We ran DFT (r2SCAN) on the Cu-Mn-Sn compound Cu2MnSn in Cmcm (-1.5% (100) biaxial strain) and found that its volume is 14.8 Å³/atom. Experimentally, unstrained Cu2MnSn (Fm-3m) has a volume of 14.72 Å³/atom (diffraction).